Computed values

Formula  Symmetry  Case  Method  Result  observed
Ru3Ag  P4/mmm  -  PET-OMAD-S (machine-learned potential)  elastic stiffness constant C44 131.6 GPa; Voigt-Reuss-Hill Poisson ratio ν_VRH 0.288; polycrystalline longitudinal sound velocity 5.709 km/s; polycrystalline transverse sound velocity 3.117 km/s; elastic-constant Debye temperature TD 427.9 K  -
diamond cubic tin  -  uniaxial strain ε = -2% along [111]  DFT-PBE  density of states within about 0.2 eV of the Fermi energy 0.073 states/eV per atom; strain energy 2.813 meV/atom; uniaxial stress (tension positive) -1.206 GPa  -
rocksalt scandium antimonide  -  -  PET-OMAD-S (machine-learned potential)  cell volume per atom 24.4 A^3/atom  volume = 25.05 Å³/atom (diffraction)
zincblende aluminum antimonide  -  uniaxial strain ε = +3% along [001]  DFT-HSE06  calculated VBM–CBM gap 1.68 eV  unstrained AlSb (F-43m): band gap = 1.6 eV